HSE gives cubic Cs3Sb (Fm-3m) a high-frequency dielectric constant of 6.41, a lowest optical phonon frequency ω_opt(Γ) of 37 cm^-1 and a highest zone-centre vibrational frequency including the LO shift of 86 cm^-1.
r²SCAN predicts that Sr-celsian (SrAl₂Si₂O₈) (C2/c) has a high-frequency dielectric constant of 2.51.
r²SCAN predicts that defect chalcopyrite ZnIn₂Se₄ has a high-frequency dielectric constant of 6.89. When ZnIn2Se4 (I-4) is measured, the electronic permittivity is 6.84 (film, nanostructure, transmittance and reflectance).
r²SCAN gives Li₂GeTeO₆ (R3) a high-frequency dielectric constant of 3.32, a minimum optical vibrational frequency of 170 cm^-1, a highest zone-centre vibrational frequency including the LO shift of 758 cm^-1 and a frequency of Li vibrating in phase with its periodic images of 335 cm^-1.
r²SCAN predicts that KAg3Se2 (C2/m) has a high-frequency dielectric constant of 8.07, a lowest optical phonon frequency ω_opt(Γ) of 19 cm^-1 and a highest zone-centre vibrational frequency including the LO shift of 171 cm^-1.
GGA-PBEsol gives KNaB₂O₄ (R3) a high-frequency dielectric constant of 2.46, a lowest optical phonon frequency ω_opt(Γ) of 54 cm^-1, a highest zone-centre vibrational frequency including the LO shift of 1529 cm^-1 and a Pekar factor 1/ε_∞ − 1/ε_0 of 0.294.
r²SCAN predicts that Bi₂GeTe₄ (R3̄m) has a high-frequency dielectric constant of 25.65.
HSE gives LiMgAsO4 (Pnma) a high-frequency dielectric constant of 2.77, a lowest optical phonon frequency ω_opt(Γ) of 69 cm^-1 and a highest zone-centre vibrational frequency including the LO shift of 941 cm^-1.
r²SCAN predicts that Y₂O₂(CN₂) (P3̄m1) has a high-frequency dielectric constant of 3.81.
r²SCAN gives double perovskite La₂MgZrO₆ a high-frequency dielectric constant of 4.46, a lowest optical phonon frequency ω_opt(Γ) of 86 cm^-1, a highest zone-centre vibrational frequency including the LO shift of 752 cm^-1 and a mean infrared-active phonon frequency of 154 cm^-1.
r²SCAN gives Hg₂GeTe₄ (I4̄) a high-frequency dielectric constant of 13.25.
r²SCAN predicts that the potassium silver chloride KAgCl₂ (Pmn2₁) has a high-frequency dielectric constant of 3.02, a lowest optical phonon frequency ω_opt(Γ) of 34 cm^-1, a highest zone-centre vibrational frequency including the LO shift of 214 cm^-1 and a mean infrared-active phonon frequency of 80 cm^-1.
r²SCAN predicts that Sn₂SeI₂ (R3̄m) has a high-frequency dielectric constant of 10.43.
r²SCAN predicts that the thallium indium chloride Tl₃InCl₄ (R3̄m) has a high-frequency dielectric constant of 5.47.
HSE predicts that K₂(ClF₄)(HF₂) (P2₁/c) has a high-frequency dielectric constant of 1.94, a lowest optical phonon frequency ω_opt(Γ) of 30 cm^-1 and a highest zone-centre vibrational frequency including the LO shift of 1567 cm^-1.
r²SCAN predicts that tetragonal BaSnF₄ has a high-frequency dielectric constant of 3.10.
r²SCAN gives RuSi₄P₄ (P1) a high-frequency dielectric constant of 13.48.
r²SCAN predicts that Ca₂ScSbO₆ (P2₁/c) has a high-frequency dielectric constant of 3.89, a lowest optical phonon frequency ω_opt(Γ) of 115 cm^-1, a highest zone-centre vibrational frequency including the LO shift of 752 cm^-1 and a mean infrared-active phonon frequency of 212 cm^-1.
r²SCAN predicts that Cd3I4Cl2 (Pmmn) has a high-frequency dielectric constant of 4.29.
r²SCAN predicts that gamma-Na₂BeF₄ has a high-frequency dielectric constant of 1.75.
r²SCAN predicts that LuInF6 (R-3) has a high-frequency dielectric constant of 2.02, a lowest optical phonon frequency ω_opt(Γ) of 66 cm^-1 and a highest zone-centre vibrational frequency including the LO shift of 609 cm^-1.
r²SCAN predicts that Cs₂Pb₂Si₃O₉ (R3) has a high-frequency dielectric constant of 2.85, a lowest optical phonon frequency ω_opt(Γ) of 18 cm^-1 and a highest zone-centre vibrational frequency including the LO shift of 1022 cm^-1.
r²SCAN gives WP₂H (R3̄m) a high-frequency dielectric constant of 16.12.
r²SCAN predicts that NiSi₃P₄ (P4̄3m) has a high-frequency dielectric constant of 16.87.
r²SCAN predicts that CsCl-type TlBr has a high-frequency dielectric constant of 5.67. When it is measured, the electronic permittivity is 5.4 (from n squared).
r²SCAN gives K₂Al₂Sb₂O₇ (P3̄m1) a high-frequency dielectric constant of 3.01, a lowest optical phonon frequency ω_opt(Γ) of 49 cm^-1 and a highest zone-centre vibrational frequency including the LO shift of 1020 cm^-1.
r²SCAN gives Zr₂N₂Se (P6₃/mmc) a high-frequency dielectric constant of 9.34, a lowest optical phonon frequency ω_opt(Γ) of 72 cm^-1 and a highest zone-centre vibrational frequency including the LO shift of 658 cm^-1.
r²SCAN gives Na₂CuSbS₄ (I4̄2m) a high-frequency dielectric constant of 7.03, a minimum optical vibrational frequency of 47 cm^-1, a highest zone-centre vibrational frequency including the LO shift of 395 cm^-1 and a frequency of Na vibrating in phase with its periodic images of 113 cm^-1.
r²SCAN predicts that KNaSiF₆ (P312) has a high-frequency dielectric constant of 1.72, a minimum optical vibrational frequency of 38 cm^-1 and a highest zone-centre vibrational frequency including the LO shift of 801 cm^-1.
r²SCAN gives antiperovskite Mg₃AsN (Pm3̄m) a high-frequency dielectric constant of 8.62, a minimum optical vibrational frequency of 140 cm^-1 and a highest zone-centre vibrational frequency including the LO shift of 626 cm^-1.
r²SCAN predicts that monoclinic LiVO₃ (C2/c) has a high-frequency dielectric constant of 3.66, a lowest optical phonon frequency ω_opt(Γ) of -36 cm^-1 and a highest zone-centre vibrational frequency including the LO shift of 1042 cm^-1.
r²SCAN gives NaPb2SbTe4 (Cm) a high-frequency dielectric constant of 19.31.